DFT results

With PBE+U, we obtain for NaSrVO₄ in Pnma a maximum local spin moment of 0.000 Bohr magnetons.
Calculations on enargite-type copper thiophosphate with r2SCAN meta-GGA yield a V/N of 17.1 Å³ per atom. In experiments on Cu3PS4 (Pmn21), the volume is 17.52 Å³/atom (diffraction).
With r2SCAN meta-GGA, we obtain for TiNbMo₂ in P2/m a density of states N(E) averaged over approximately E_F ± 0.2 eV of 1.062 states/eV per atom and an average v_F of 4.178 10⁵ m/s.
With r2SCAN meta-GGA, we obtain for B2 cesium auride (P = 2 GPa) a m_e* of 0.23 mₑ.
Calculations on B20 ruthenium monosilicide with GGA-PBE (remark: doubtful) yield a C11 of 294.1 GPa, a C12 of 164.8 GPa, a Poisson's ratio (Voigt–Reuss–Hill average) of 0.292 and an aggregate compressional wave velocity V_P of 6.506 km/s.
Calculations on BST50 in Fm3̄m (uniaxial strain ∥ [001]: +1.6%) with GGA-PBE yield a ρ_calc of 5.425 g cm⁻³, an average distance from each atom to its closest neighbor of 2.157 angstrom, a distance from oxygen to the closest atom in its first coordination shell of 1.984 angstrom, a longest O–X distance (X = first-shell neighbor) of 2.024 angstrom and an average strain perpendicular to the loading direction of -0.400 %.
Calculations on TiRuNiAl in P4mm with GGA-PBEsol yield an a-axis lattice constant of 3.037 angstrom, a cell length c of 5.692 angstrom, a ρ_calc of 7.422 g cm⁻³ and an average distance from each atom to its closest neighbor of 2.553 angstrom.
Calculations on TiSnS3Se in P3m1 with r2SCAN+rVV10 (remark: doubtful: it includes the strain energy of another functional's geometry) yield a formation energy per atom of -0.99 eV atom⁻¹.